Crystal	Symmetry	Case	lab value	Functional	Remark	Result
LuZrPd₂Sb₂	#164	-	-	r2SCAN	-	density of states within about 0.2 eV of the Fermi energy 0.584 states/eV per atom
PtAgCu₂	#225	-	-	EAM (force field)	-	elastic stiffness c11 107.9 GPa; elastic stiffness c12 125.3 GPa; elastic stiffness c44 74.13 GPa
AuPS₂	#6	(100)-plane biaxial strain: +2%	-	optB86b-vdW	without LO-TO splitting	highest optical phonon frequency at Γ 554 cm-1
Cs3RbPd2Te4	C2	at 4 GPa	-	PBEsol	doubtful	direction-averaged optical dielectric constant 8.249; n∞ (orientational average) 2.872
AgZnAlSe₃	#1	-	-	HSE06	-	calculated Eg 1.6 eV
AgTlTe2	C2/m	-	AgTlTe2 (I-4m2): volume 29.23 Å³/atom (diffraction)	PBEsol	-	volume 27 Å3/atom
Ga₂AlBP₄	#156	-	-	r2SCAN	-	ΔHf -0.4 eV/atom
BaCu₂Se₂	#139	-	-	r2SCAN	without LO-TO splitting	highest optical phonon frequency at Γ 182 cm-1
RuPtAl₂	#123	-	-	r2SCAN	-	lowest ω_opt(Γ) (< 0 if imaginary) 137.5 cm-1
Y4Sc2WO12	P1	-	-	PBEsol	-	isotropic shear modulus μ (Hill approximation) 69.32 GPa; Hill-averaged Young's modulus 180.9 GPa; highest Γ-point phonon frequency of the simulation cell 798.6 cm-1; enthalpy of mixing ΔH_mix from the R-3 end members Sc₆WO₁₂ and Y₆WO₁₂ 10.59 meV/atom; νH 0.305; longitudinal wave speed cL in a polycrystal 6.585 km/s
BaSr₂MgSi₂O₈	#164	with the lattice vectors of BaCa₂MgSi₂O₈	-	SevenNet-l3i5 (machine-learned potential)	without LO-TO splitting	highest optical phonon frequency at Γ 1012 cm-1
MgCaZn₃O₅	#44	-	-	LDA	-	volume 12 Å3/atom